| Crystal | Space group | Case | Functional | Result | experimental value |
|---|---|---|---|---|---|
| rhombohedral KLiNb₂O₆ | R3, no. 146 | - | MACE-MPA-0 (machine-learned potential) | atomic volume 13.3 Å³ per atom | - |
| tetragonal Sr₂ZnN₂ | I4/mmm, no. 139 | - | PET-MAD-S 1.6 (machine-learned potential) | atomic volume 18.9 Å³ per atom | volume 19.24 Å³/atom (diffraction) |
| half-Heusler zirconium nickel tin | F-43m, no. 216 | - | MACE-MPA-0+D3(BJ) (machine-learned potential) | Hill-averaged shear modulus GH 70.99 GPa; Hill Young's modulus EH 184.1 GPa; elastic stiffness c11 243.9 GPa; elastic stiffness c12 104.4 GPa; elastic stiffness c44 71.81 GPa; VRH Poisson's ratio 0.297 | shear modulus 85 GPa (half-Heusler, isotropic polycrystal, printed as c44, RUS), Young's modulus 241.1 GPa (half-Heusler, polycrystal, nanoindentation), Poisson's ratio 0.262 (half-Heusler, polycrystal, PECS sintered) |
| trigonal MoSTe | P-3m1, no. 164 | +1.5% biaxial strain in the (0001) plane | PET-OMAD-S+D3(BJ) (machine-learned potential) | strain energy 5.589 meV per atom; average in-plane normal stress (+ tensile, − compressive) 2.990 GPa | - |